Computed values

| crystal | space group | case | functional | result | lab value |
|---|---|---|---|---|---|
| AlScSi2O7 | C2 | - | DFT (PBE) | mass per unit volume 3.373 g/cm^3; avg. NN distance rNN 1.706 Å; a 6.345 Å; unit-cell edge length b 8.227 Å; lattice constant c 4.634 Å; cell angle beta (conventional cell) 102.2 deg | - |
| ordered GaSb0.25As0.75 | P3m1 | - | DFT (PBEsol) | mass per unit volume 5.378 g/cm^3; avg. NN distance rNN 2.478 Å; a 4.073 Å; lattice constant c 13.44 Å; avg. NN distance at the Sb site (4 neighbors) 2.585 Å | - |
| ordered Si0.5Sn0.5 | Pmma | - | DFT (PBE) | mass per unit volume 4.404 g/cm^3; avg. NN distance rNN 2.541 Å; a 4.211 Å; unit-cell edge length b 4.296 Å; lattice constant c 6.118 Å; avg. NN distance at the Sn site (4 neighbors) 2.709 Å | - |
| AuSbH4 | Cmmm | at 4.5 GPa | PBE+D3(BJ) | mass per unit volume 8.299 g/cm^3; avg. NN distance rNN 1.868 Å; avg. NN distance at the Sb site (10 neighbors) 2.604 Å | - |
| cubic Y2O3 | Ia-3 | +2.4% biaxial strain in the (001) plane | DFT (r2SCAN) | mass per unit volume 4.911 g/cm^3; avg. NN distance rNN 2.270 Å; distance from yttrium to the closest atom in its first coordination shell 2.262 Å; longest Y–neighbour distance in the first coordination sphere 2.361 Å; strain perpendicular to the (001) plane -2.496 % | unstrained Y2O3 (bcc, Ia-3): density 5.03 g/cm³ |
| MgO | P63/mmc | - | DFT (PBEsol) | mass per unit volume 1.868 g/cm^3; avg. NN distance rNN 1.894 Å; a 3.280 Å; minimum Mg–neighbor distance d_min 1.894 Å | MgO (periclase, cubic, Fm-3m): density 3.6 g/cm³ |
| InB3N2P2 | Amm2 | - | DFT (PBEsol) | mass per unit volume 4.099 g/cm^3; avg. NN distance rNN 1.693 Å; a 2.949 Å; unit-cell edge length b 8.547 Å; lattice constant c 7.625 Å; avg. NN distance at the In site (2 neighbors) 2.252 Å | - |
| Ga3PBiSb | P3m1 | - | DFT (PBEsol) | mass per unit volume 5.937 g/cm^3; avg. NN distance rNN 2.521 Å; a 4.213 Å; lattice constant c 10.39 Å; avg. NN distance at the Bi site (4 neighbors) 2.683 Å | - |
| B20 RuSi | - | +3.6% biaxial strain in the (001) plane | DFT (PBEsol) | mass per unit volume 8.013 g/cm^3; avg. NN distance rNN 2.377 Å; distance from ruthenium to the closest atom in its first coordination shell 2.377 Å; longest Ru–neighbour distance in the first coordination sphere 2.937 Å; strain perpendicular to the (001) plane -3.363 % | unstrained RuSi (FeSi type, P213): density 8.25 g/cm³ |
| Cd3SSeTe | Cc | - | DFT (PBE) | mass per unit volume 5.233 g/cm^3; avg. NN distance rNN 2.640 Å; a 7.643 Å; unit-cell edge length b 13.27 Å; lattice constant c 7.641 Å; cell angle beta (conventional cell) 109.4 deg | - |
| CaRuO3 | Imma | - | DFT (PBEsol) | mass per unit volume 5.597 g/cm^3; avg. NN distance rNN 2.032 Å; a 5.411 Å; unit-cell edge length b 7.601 Å; lattice constant c 5.457 Å; avg. NN distance at the Ca site (5 neighbors) 2.342 Å | - |
| orthorhombic-I ZrO2 | - | - | DFT (PBEsol) | mass per unit volume 5.848 g/cm^3; avg. NN distance rNN 2.104 Å; a 5.194 Å; unit-cell edge length b 5.296 Å; lattice constant c 10.17 Å; minimum Zr–neighbor distance d_min 2.060 Å | a = 10.086, b = 5.261, c = 5.091 Å (powder, time-of-flight neutron diffraction, on the paper's own axes); ZrO2 (phase not stated): density 6.1 g/cm³ (structural zirconia ceramic) |
| ordered SrZr0.5Ti0.5O3 | Pmm2 | - | DFT (PBEsol) | mass per unit volume 5.267 g/cm^3; avg. NN distance rNN 2.116 Å; a 4.027 Å; unit-cell edge length b 5.663 Å; lattice constant c 5.672 Å; minimum Ti–neighbor distance d_min 1.910 Å | - |
| rock-salt NbC | Fm-3m | - | DFT (PBE) | mass per unit volume 7.738 g/cm^3; avg. NN distance rNN 2.241 Å; a 4.482 Å; avg. NN distance at the C site (6 neighbors) 2.241 Å | density 7.78 g/cm³ (B1 (rock salt)), a = 4.46 Å (fcc, pyrolytic deposit) |
| YCo2Si2 | I4/mmm | - | DFT (PBEsol) | mass per unit volume 6.146 g/cm^3; avg. NN distance rNN 2.394 Å; a 3.833 Å; lattice constant c 9.671 Å; avg. NN distance at the Co site (4 neighbors) 2.247 Å | a = 3.888, c = 9.734 Å (powder, X-ray diffraction) |
| HfTa2Nb2C5 | P1 | P1 order | DFT (PBEsol) | mass per unit volume 11.66 g/cm^3; avg. NN distance rNN 2.216 Å; a 5.479 Å; unit-cell edge length b 5.481 Å; lattice constant c 8.366 Å | - |
| In4GaN3As2 | R3m | - | DFT (PBE) | mass per unit volume 6.023 g/cm^3; avg. NN distance rNN 2.257 Å; a 3.777 Å; lattice constant c 48.26 Å; average distance from the Ga site to its first coordination shell 1.946 Å | - |
| ordered Mg0.25Cd0.75O | P3m1 | - | DFT (PBEsol) | mass per unit volume 5.804 g/cm^3; avg. NN distance rNN 2.113 Å; a 3.523 Å; lattice constant c 22.65 Å; avg. NN distance at the Cd site (4 neighbors) 2.181 Å | - |
| PtPd4RuSi3 | Pm | - | DFT (PBEsol) | mass per unit volume 10.56 g/cm^3; avg. NN distance rNN 2.413 Å; a 6.164 Å; unit-cell edge length b 3.626 Å; lattice constant c 6.172 Å; cell angle beta (conventional cell) 113.3 deg | - |
| Ca3GeAs | Pm-3m | - | DFT (PBE) | mass per unit volume 2.667 g/cm^3; avg. NN distance rNN 2.980 Å; a 5.504 Å; avg. NN distance at the As site (6 neighbors) 2.752 Å | - |
| ordered CGe0.5Si2.5 | Cmm2 | - | DFT (r2SCAN) | mass per unit volume 3.260 g/cm^3; avg. NN distance rNN 2.074 Å; a 6.883 Å; unit-cell edge length b 6.970 Å; lattice constant c 5.035 Å; avg. NN distance at the C site (4 neighbors) 2.018 Å | - |
| PbHfCSn | R3m | at 1 GPa | DFT (PBEsol) | mass per unit volume 9.431 g/cm^3; avg. NN distance rNN 2.376 Å; avg. NN distance at the Pb site (4 neighbors) 3.330 Å | - |
| SnSrTi2O6 | P4mm | - | DFT (PBE) | mass per unit volume 4.930 g/cm^3; avg. NN distance rNN 1.993 Å; a 3.832 Å; lattice constant c 9.128 Å; avg. NN distance at the Sn site (12 neighbors) 2.868 Å | - |
| VMo3N2 | C2/m | - | DFT-LDA | mass per unit volume 9.008 g/cm^3; avg. NN distance rNN 2.024 Å; a 8.905 Å; unit-cell edge length b 4.171 Å; lattice constant c 8.201 Å; cell angle beta (conventional cell) 117.4 deg | - |